La3LuO6 (space group Cm) / r2SCAN meta-GGA / average nearest-neighbor distance at the 7-coordinate Lu site: 2.432 Å
HfO8Si3 (space group R3m) / DFT (PBEsol) / theoretical density: 2.731 g/cm^3 / average nearest-neighbor distance ⟨dNN⟩: 1.639 Å / unit-cell edge length a: 5.440 Å / c: 27.81 Å / average nearest-neighbor distance at the 4-coordinate Hf site: 1.900 Å
ordered CaTe0.5Se0.5 (space group P4/nmm) / DFT (PBEsol) / unit-cell edge length a: 4.321 Å / c: 24.31 Å / theoretical density: 4.194 g/cm^3 / average nearest-neighbor distance ⟨dNN⟩: 2.963 Å
CdK4P2 (space group R-3m), uniaxially strained by +0.8% along [11-20] / r2SCAN meta-GGA / unit-cell edge length a: 5.684 Å / c: 27.07 Å / theoretical density: 2.165 g/cm^3 / average nearest-neighbor distance ⟨dNN⟩: 2.911 Å / min. K–1NN distance: 3.232 Å / first-shell K bond distance (max.): 3.979 Å [expt.: unstrained CdK4P2 (R-3m): a = 5.681 Å (single crystal, single-crystal X-ray diffraction)]
CrO3 (space group Ama2), under biaxial strain of -3.6% in the (001) plane, other dimensions fixed / PBE+D3(BJ) (remark: doubtful: the k-points may have missed a band edge, or a crossing of bands) / electron effective mass: 5.46 m0
ordered Sn0.25Si0.75 (space group Pmma) / r2SCAN meta-GGA / theoretical bandgap energy: 0.00 eV
NbAs (space group I41md) / MACE-MPA-0 (machine-learned potential) / elastic tensor component C44: 93.51 GPa / ν (Hill average): 0.270 / longitudinal wave velocity of the polycrystalline aggregate: 6.179 km s⁻¹ / polycrystalline shear wave velocity: 3.470 km s⁻¹ / Debye temperature from elastic wave velocities: 443.2 K [expt.: Debye temperature = 450 K (Weyl semimetal phase, single crystal, calorimetric, thermal relaxation calorimetry)]
GeSi2 (space group P3m1) / HSEsol / theoretical minimum direct band gap: 1.891 eV
WSTe (space group P3m1) / optB88-vdW / volume per atom: 22.4 A^3/atom
FeLa2O6Sc (space group P4/mmm) / DFT (PBEsol) / density of states within about 0.2 eV of the Fermi energy: 0.400 states/eV per atom / degree of spin polarisation around EF: -77.42 %
ordered Y3Sc0.5In0.5N4 (space group C2/m), -1% isotropic strain within the (001) plane / DFT (PBEsol) / theoretical bandgap energy: 0.39 eV
Ag3AsSe3 (space group R3c), -3% biaxial strain in the (0001) plane, other dimensions held / r2SCAN+D4 / theoretical bandgap energy: 0.69 eV
ordered GaP0.25As0.75 (space group P3m1), at 6 GPa / HSE06@PBE / theoretical minimum direct band gap: 1.547 eV [expt.: GaP0.25As0.75 (alloy, F-43m): band gap = 1.72 eV (film, photoluminescence)]
GaAlAs2 (space group P3m1) / DFT-LDA / elastic tensor component C33: 159.2 GPa / elastic tensor component C44: 34.81 GPa
rock-salt NTi, at 12 GPa / GFN1-xTB (tight binding) (remark: without LO-TO splitting) / highest optical phonon frequency at Γ: 327 1/cm
ordered Hf0.5Zr0.5O2 (space group P-4m2) / GW (G₀W₀@PBE) / theoretical minimum direct band gap: 5.940 eV